At the PBE level, NaLaHf$_2$O$_6$ (Fm$\bar{3}$m) shows an electron band mass of 3.51 m_e. According to PBEsol, ordered Ge$_{0.5}$Si$_{2.5}$N$_4$ (Pm) (-1% biaxial strain in the (001) plane) has a strain energy per atom of 3.012 meV per atom and a half-trace of the in-plane stress tensor (compression negative) of -4.453 GPa. According to PBE, NbZrV$_2$Si$_4$ (Pmm2) has a density of electronic states g(E) within roughly 0.2 eV on either side of the Fermi level of 0.695 states/eV per atom. According to PBEsol, CuInO$_3$ (R3m) (-1.6% uniaxial strain along [0001]) has a mean strain normal to the load axis of 0.620 %. At the rVV10 level, BaSnO$_2$ (P4mm) shows a ρ$_{calc}$ of 6.280 g/cc, a mean nearest-neighbour distance of 2.366 Å, a unit cell dimension a of 4.336 Å and a lattice parameter c of 4.052 Å. According to PBE, AgZn (P4/mmm) has an average volume per atom of 16.1 Å³ per atom. Experiment gives AgZn (Pm-3m) a volume of 15.72 Å³/atom (diffraction). According to PBEsol, TaTi$_3$Si$_2$Ge$_2$ (Pmmm) (-4.5% biaxial strain in the (100) plane, other dimensions held) (remark: doubtful: the average over energy may be far from the value at the Fermi level itself, and can even change the other way) has a density of electronic states g(E) within roughly 0.2 eV on either side of the Fermi level of 0.577 states/eV per atom. At the LDA level, GeSiN$_2$O (Cc) (+1.5% biaxial strain in the (100) plane, other dimensions held) shows an electron band mass of 0.46 m_e. According to LDA, CaGaN (P4/nmm) (+0.8% biaxial strain in the (001) plane) has an average volume per atom of 15.3 Å³ per atom. As measured, unstrained CaGaN (P4/nmm) has a volume of 16.05 Å³/atom (diffraction). According to PBE+U, SrCuCrF6 (P-31c) has an average volume per atom of 15.2 Å³ per atom. At the HSE06 level, 6H-SiC (started as P63mc) shows a computed band-gap energy of 2.93 eV. In experiments on SiC (P63mc), the band gap is 3.0 eV (6H, UV-Vis-NIR transmission). According to LAK, RuCo3Si4 (R3) has a density of electronic states g(E) within roughly 0.2 eV on either side of the Fermi level of 0.286 states/eV per atom, a spin polarisation in the vicinity of the Fermi level of -3.76 % and a max. atomic spin moment m$_s$ of 1.046 μB.